DFT results

compound  symmetry  system  experiment  functional  remark  result
WMoSe2Te2  P-6m2  neutral Mo-on-W antisite, under -0.75% of biaxial strain in the (0001) plane (on the ordered crystal's own axes), 24-atom cell, from the pure elements  -  MACE-MPA-0 (machine-learned potential)  doubtful: it includes the strain energy of another functional's geometry  formation energy E$_f$ -0.53 eV
MoN  P3m1  C substituting for N, 1 in 18  -  GGA-PBE  -  a-axis length 2.876 Å; lattice parameter c 2.846 Å; average bond length at the dopant site (6 nearest neighbors) 2.182 Å; ΔV$_{atom}$/V$_{atom}$ 0.057 %
tin silicide (SnSi$_4$)  #8  neutral $\mathrm{V_{Si}}$ (site 5 of 8), simulation box of 30 atoms  -  LDA  -  theoretical occupied-unoccupied gap 0.000 eV
GaInSSe  #160  atomically thin sheet, thickness of 3 layers  -  PBEsol+D3(BJ)  doubtful  conduction band minimum below the vacuum level 4.46 eV
1T-TiSe2  P-3m1  sheet, 3 layers  -  PBE+D3(BJ)  -  average nearest-neighbor distance ⟨d$_{NN}$⟩ 2.543 Å; out-of-plane distance between the outermost atoms 14.99 Å; mean interlayer spacing ⟨d⟩ 5.925 Å
Zr4CoAu  I422  -  -  MACE-MPA-0 (machine-learned potential)  -  Voigt–Reuss–Hill shear modulus 24.10 GPa; Hill Young's modulus E$_H$ 68.01 GPa; stiffness matrix element C11 162.1 GPa; stiffness matrix element C12 127.0 GPa; stiffness matrix element C13 94.18 GPa; stiffness matrix element C33 189.6 GPa
hafnium palladium silicide (HfPdSi)  -  (001)-oriented slab, thickness ~11 Å, Pb replacing the outermost Si atoms  -  GGA-PBEsol  -  average nearest-neighbor distance ⟨d$_{NN}$⟩ 2.564 Å; out-of-plane distance between the outermost atoms 10.87 Å; nearest-neighbor distance between a substituted site and the rest of the film 2.728 Å
BrCl$_4$Na$_4$Tl  #166  neutral $\mathrm{V_{Cl}}$ (next to 6 Na), simulation box of 30 atoms  -  GGA-PBEsol  -  mean radial displacement of the defect's first coordination shell (positive outward) 0.217 Å; max. displacement of host atoms 0.321 Å
potassium cadmium arsenide (K$_4$CdAs$_2$)  #166  -  volume 38.42 Å³/atom (diffraction)  PET-OMat-S (machine-learned potential)  -  mean atomic volume 39.6 Å³ per atom
niobium aluminum telluride (Nb$_4$AlTe$_8$)  #216  (001) surface, t$_{film}$ = 5.6 Å  -  GGA-PBE  -  surface formation energy 0.27 J m-2
Ga3Al2As4Sb  Imm2  neutral Ga-on-Al antisite (next to 2 As and 2 Sb), 30-atom cell  -  HSE06@PBE  -  theoretical maximum gap around the Fermi energy 0.920 eV; theoretical occupied-unoccupied gap 0.920 eV
ZrTiO4  I-4m2  (100) surface, 7.8 Å film  bulk ZrTiO4 (alloy, Pbcn): band gap 3.65 eV (diffuse reflectance at room temperature)  HSEsol  -  theoretical VBM–CBM gap 4.57 eV
PbCdI₄  No. 156  neutral missing iodine atom (site 1 of 4), 24-atom cell, from the pure elements  -  PBE+D3(BJ)  -  formation energy E$_f$ 2.62 eV
(110)-oriented intermetallic TiMoCoAu surface  #99  t$_{film}$ = 4.5 Å  -  GGA-PBE  -  D(E) averaged from about 0.2 eV below to about 0.2 eV above E$_F$ 1.317 states/eV per atom
Pt$_3$SSe$_5$  -  $\mathrm{N_{S}}$ in a sheet, 1 of 4 replaced  -  GGA-PBEsol  -  total spin magnetic moment of the cell 1 μ_B; largest atomic spin magnetic moment 0.490 μ_B
NbS$_2$Se$_2$W  #187  $\mathrm{Ta_{Nb}}$, 1 of 4 replaced  -  PBE+D3(BJ)  -  a-axis length 3.277 Å; lattice parameter c 12.41 Å; average bond length at the dopant site (6 nearest neighbors) 2.565 Å; ΔV$_{atom}$/V$_{atom}$ 0.119 %
MnFePd3Ni3  Pmmm  Li substituting for Pd (next to 4 Mn, 4 Ni and 4 Pd), 16.7% Li  -  LDA  -  D(E) averaged from about 0.4 eV below to about 0.4 eV above E$_F$ 0.808 states/eV per atom; DOS spin polarization near E$_F$ -23.10 %; total spin magnetic moment of the cell 18.08 μ_B; largest atomic spin magnetic moment 3.637 μ_B
(001)-oriented BrSW surface  #216  t$_{film}$ = 10.1 Å  -  HSE06@PBE  -  conduction band minimum below the vacuum level 3.39 eV
BrCd$_3$Cl$_3$F$_2$  #42  -  -  optB88-vdW  -  mean atomic volume 28.5 Å³ per atom
TiNiAl4  Amm2  -  -  MEAM (force field)  -  lowest optical-branch frequency at the BZ center (negative for an imaginary mode) 143.5 cm-1
In$_2$SSe  #12  atomically thin sheet, thickness of 2 layers  -  LDA  -  conduction band minimum below the vacuum level 4.33 eV
yttrium scandium aluminum oxide (Y$_2$ScAlO$_6$)  #187  (11$\bar{2}$0) surface, t$_{film}$ = 3.5 Å  -  GGA-PBEsol  -  ionisation energy 5.92 eV
titanium vanadium silicide (TiVSi$_4$)  #22  -  -  SCAN  -  D(E) averaged from about 0.4 eV below to about 0.4 eV above E$_F$ 0.337 states/eV per atom
barium platinum phosphide (BaPtP)  #198  $\mathrm{Sr_{Ba}}$, 1 of 8 replaced  -  GGA-PBE  -  D(E) averaged from about 0.4 eV below to about 0.4 eV above E$_F$ 0.402 states/eV per atom